Calculated properties

HSE06@PBE run on zirconium oxide (P4_2/nmc, tetragonal), biaxial ε∥ = +2%, (001) plane finished: calculated energy gap = 5.7 eV [expt.: unstrained ZrO2 (tetragonal, P42/nmc): band gap 5.8 eV]
DFT-PBEsol run on Cu2Se2Tl (I4/mmm, tetragonal), under biaxial strain of +2.4% in the (100) plane, other dimensions fixed finished: calculated energy gap = 0.0 eV
DFT (LDA) run on SSeTi (P3m1, trigonal), same cell size and shape as SnSSe finished: calculated energy gap = 0.0 eV
DFT-HSE06 run on ordered Si0.25Ge0.75 (P-4m2, tetragonal), biaxial ε∥ = +1.2%, (001) plane finished: calculated energy gap = 0.8 eV
HSE06@PBE run on dicalcium stannate (Pbam, orthorhombic), uniaxially strained by -1% along [001] finished: calculated energy gap = 4.4 eV [expt.: unstrained Ca2SnO4 (Pbam): band gap 5.05 eV]
GW (G0W0@PBE) run on ScLuO3 (P3m1), -3% uniaxial strain along [1-100] (remark: doubtful: the result may have an error that comes from the set-up or the analysis) finished: calculated energy gap = 4.3 eV
r²SCAN+D4 run on ordered AuCl0.5I0.5 (P4mm, tetragonal) (remark: doubtful: the gap is so narrow that the bands may be crossed or inverted) finished: calculated energy gap = 0.1 eV
PW91 run on F6MgPb (P4/mmm, tetragonal) finished: calculated energy gap = 0.0 eV
DFT-PBEsol run on Mn3Co6Ga2Sn (P-3m1), -1.2% uniaxial strain along [0001] finished: calculated energy gap = 0.0 eV
revPBE+D3(BJ) run on boron monoarsenide, sheet finished: calculated energy gap = 0.8 eV
DFT-PBEsol run on potassium tin triiodide (Pm-3m, cubic), same cell size and shape as KGeI3 finished: calculated energy gap = 0.0 eV
vdW-DF run on ZnZrCSe (P3m1) finished: calculated energy gap = 0.8 eV
DFT-PBE run on lead metaantimonate (R-3m, rhombohedral), 3 GPa finished: calculated energy gap = 2.3 eV [expt.: PbSb2O6 (P-31m): optical gap 3.54 eV (taking the edge as indirect, at an unstated temperature, by diffuse reflectance, on a powder)]
HSE06@PBE run on Ge2Si (I-4m2, tetragonal), biaxial ε∥ = +2%, (001) plane finished: calculated energy gap = 0.7 eV
HSE06@PBE run on PbSnO2 (P4mm) finished: calculated energy gap = 1.2 eV
r²SCAN+SOC run on wurtzite germanium carbide (P6_3mc, hexagonal), initial structure: wurtzite finished: calculated energy gap = 2.7 eV
HSE06@PBE run on LaAgO2 (P63/mmc), at 5 GPa finished: calculated energy gap = 4.3 eV
HSE06@PBE run on CdZn5O6 (P3m1) finished: calculated energy gap = 1.7 eV
DFT (LDA) run on NbSnS4 (P2/m) finished: calculated energy gap = 0.0 eV
revPBE run on Ag2Si2Sr (I4/mmm, tetragonal), biaxial ε∥ = +2%, (001) plane finished: calculated energy gap = 0.0 eV
HSE06@PBE run on Cd2S3Zn (I-4m2, tetragonal) finished: calculated energy gap = 2.3 eV
DFT-HSE06 run on AlGaInP3 (P3m1, trigonal) finished: calculated energy gap = 2.0 eV
DFT (LDA) run on AsCd2Cl (P3m1, trigonal), biaxial ε∥ = +1.2%, (0001) plane finished: calculated energy gap = 0.0 eV
PBE0 run on sodalite-type magnesia, biaxial ε∥ = -1%, (001) plane finished: calculated energy gap = 5.1 eV [expt.: unstrained MgO (Fm-3m): band gap 7.6 eV]
DFT-HSE06 run on sodium ferrate(VI) (Cmcm, orthorhombic), without spin polarization (remark: doubtful: the step to a band edge, which was taken from another method's bands, may not hold here) finished: calculated energy gap = 0.9 eV
HSE06@PBE run on GeO6SiSn (P1, triclinic), biaxial ε∥ = -4.5%, (001) plane finished: calculated energy gap = 4.9 eV
HSE06@PBE run on ordered CdS0.5Se0.5 (Cm, monoclinic), +3% [100]/[010] shear strain finished: calculated energy gap = 1.6 eV
DFT-r2SCAN run on SnSiO4 (P321) finished: calculated energy gap = 3.0 eV
HSEsol run on In4TeS3, sheet, +1% biaxial strain in its plane finished: calculated energy gap = 2.4 eV
DFT-HSE06 run on CuAu-I Al0.5In0.5As, uniaxially strained by +0.8% along [110] finished: calculated energy gap = 1.4 eV
HSE06@PBE run on In2O5Si (Pnma, orthorhombic) finished: calculated energy gap = 3.8 eV
DFT-PBEsol run on ordered Ta0.6Nb0.4C (C2/m, monoclinic), biaxial ε∥ = -1.2%, (010) plane finished: calculated energy gap = 0.0 eV